We ran PBE0 on cementite-type Pd3Si and found that its average volume per atom is 14.5 Å3/atom.
We ran GGA-PBE on tetragonal K3NaSn3Se8 [P4/nbm] and found that its average volume per atom is 32.5 Å3/atom.
We ran r²SCAN on rutile chromium dioxide and found that its average volume per atom is 9.4 Å3/atom. Experimentally, it has a volume of 9.50 Å³/atom (diffraction).
We ran vdW-DF-cx on orthorhombic La2ZrS5 [Pnma] and found that its average volume per atom is 21.3 Å3/atom. When it is measured, the volume is 21.71 Å³/atom (100 K, diffraction).
When PbVO2(SeO3)F [Pbca] is calculated with vdW-DF2, the average volume per atom is 15.7 Å3/atom. Experimentally, it has a volume of 14.46 Å³/atom (293 K, diffraction).
When A15 V3Ir [Pm-3n] is calculated with r²SCAN0, the average volume per atom is 13.1 Å3/atom. Experiment gives it a volume of 13.70 Å³/atom (diffraction).
We ran BEEF-vdW on monoclinic niobium pentafluoride [C2/m] and found that its average volume per atom is 15.9 Å3/atom. As measured, it has a volume of 14.72 Å³/atom (diffraction).
We ran vdW-DF-cx on orthorhombic Rh2Si [Pnma] and found that its average volume per atom is 13.1 Å3/atom.
We ran MS2 on cubic lithium sulfide and found that its average volume per atom is 15.0 Å3/atom. Experimentally, it has a volume of 15.62 Å³/atom (diffraction).
When Fe2P-type palladium silicide is calculated with HSE06, the average volume per atom is 14.0 Å3/atom. In the lab, Pd2Si (P-62m) shows a volume of 13.94 Å³/atom (diffraction).
We ran r²SCAN+D4 on layered LiVO2 and found that its average volume per atom is 8.7 Å3/atom.
We ran r²SCAN+D3 on tetragonal La10OSe14 [I41/acd] and found that its average volume per atom is 26.6 Å3/atom. In experiments on it, the volume is 26.70 Å³/atom (293 K, diffraction).
When buetschliite (K2Ca(CO3)2) is calculated with r²SCAN, the average volume per atom is 13.7 Å3/atom. In experiments on K2Ca(CO3)2 (R-3m), the volume is 13.76 Å³/atom (diffraction).
When A15 V3Ga [Pm-3n] is calculated with RPBE, the average volume per atom is 14.0 Å3/atom.
When YNiGe3 [Cmmm] is calculated with r²SCAN, the average volume per atom is 17.9 Å3/atom.
We ran r²SCANh on YbIn3 [Pm-3m] and found that its average volume per atom is 24.6 Å3/atom. Measurements on YbIn3 (Pm-3m) find a volume of 24.51 Å³/atom (diffraction).
We ran SCAN on monoclinic osmium tetroxide [C2/c] and found that its average volume per atom is 15.7 Å3/atom. In the lab, OsO4 (C2) shows a volume of 16.43 Å³/atom (diffraction).
We ran HSEsol on chalcopyrite AgAlSe2 [I-42d] and found that its average volume per atom is 24.0 Å3/atom. Experimentally, AgAlSe2 (I-42d) has a volume of 23.83 Å³/atom (diffraction).
We ran r²SCAN on zircon-type YAsO4 [I41/amd] and found that its average volume per atom is 13.1 Å3/atom. When it is measured, the volume is 12.40 Å³/atom (diffraction).
We ran RPBE on Nb2SnC MAX phase [P63/mmc] and found that its average volume per atom is 16.3 Å3/atom.
When Zn2MoO4(SeO3) [P21] is calculated with HSE06, the average volume per atom is 14.5 Å3/atom. Experiment gives it a volume of 13.87 Å³/atom (293 K, diffraction).
When tetragonal BaLa2ZnO5 [I4/mcm] is calculated with GGA-PBE, the average volume per atom is 15.7 Å3/atom. Experimentally, it has a volume of 15.37 Å³/atom (diffraction).
We ran r²SCAN+rVV10 on rutile-type cobalt fluoride and found that its average volume per atom is 11.4 Å3/atom. In experiments on CoF2 (P42/mnm), the volume is 11.69 Å³/atom (diffraction).
When monoclinic K3CdB5O10 [P21/c] is calculated with LAK, the average volume per atom is 13.4 Å3/atom. In experiments on it, the volume is 13.75 Å³/atom (296 K, diffraction).
When orthorhombic CsGdCdSe3 [Cmcm] is calculated with r²SCAN, the average volume per atom is 32.5 Å3/atom. In experiments on CsGdCdSe3 (Cmcm), the volume is 31.48 Å³/atom (153 K, diffraction).
We ran r²SCANh on chalcopyrite silver aluminum telluride and found that its average volume per atom is 30.6 Å3/atom. Experiment gives AgAlTe2 (I-42d) a volume of 29.31 Å³/atom (diffraction).
We ran RPBE on B11 TiAg [P4/nmm] and found that its average volume per atom is 18.1 Å3/atom. In experiments on TiAg (P4/mmm), the volume is 17.17 Å³/atom (diffraction).
When monoclinic Pb4FeSb6S14 [P21/c] is calculated with LAK (remark: it relaxed far from the starting structure), the average volume per atom is 27.5 Å3/atom. As measured, Pb4FeSb6S14 (P21/c) has a volume of 23.81 Å³/atom (diffraction).
When A15 triniobium tin is calculated with PET-OMATPES (a learned potential that was trained on r²SCAN), at its own relaxed structure and not DFT's, the average volume per atom is 18.9 Å3/atom. Experimentally, Nb3Sn (Pm-3n) has a volume of 18.64 Å³/atom (diffraction).
We ran r²SCANh on Gd2CuO4 [I4/mmm] and found that its average volume per atom is 12.7 Å3/atom. Experiment gives it a volume of 12.75 Å³/atom (diffraction).
When rhombohedral vanadium(III) chloride [R-3] is calculated with r²SCAN, the average volume per atom is 24.5 Å3/atom. Measurements on it find a volume of 22.62 Å³/atom (diffraction).
We ran AM05 on Heusler Pd2ZrSn and found that its average volume per atom is 17.5 Å3/atom.